Computed values

We ran PBEsol on scheelite ZrGeO4 and found that its volume per atom is 10.4 Å³/atom. Experiment gives it a volume of 10.41 Å³/atom (diffraction).
We ran LDA on Al3InGa2N6 (P1) and found that its volume per atom is 11.3 Å³/atom.
When Ga3Al3Sb3BiAs2 (Cm) is calculated with PBE, the volume per atom is 28.2 Å³/atom.
When As1 In5 P3 Sb1 (R3m, #160) is calculated with PET-MAD-S 1.6 (machine-learned potential), the volume per atom is 27.9 Å³/atom.